Calculated properties

uranium dibismuthide in P4/nmm was studied in HISS (remark: not the ground state), where its calculated band-gap energy equals 0.0 eV. In experiments on UBi2 (P4/nmm), the band gap is 0 eV (a metal, no gap).
Sn2GeCuSe4 in Pm was studied in HSE06, where its calculated band-gap energy equals 0.0 eV.
Within LDA, PbCo2La2Ge3Si2 in C2 is found to have a calculated band-gap energy of 0.0 eV.
Within HSEsol, GaAl3Se6 in Cm (+1.5% biaxial strain in the (001) plane) is found to have a calculated band-gap energy of 3.0 eV.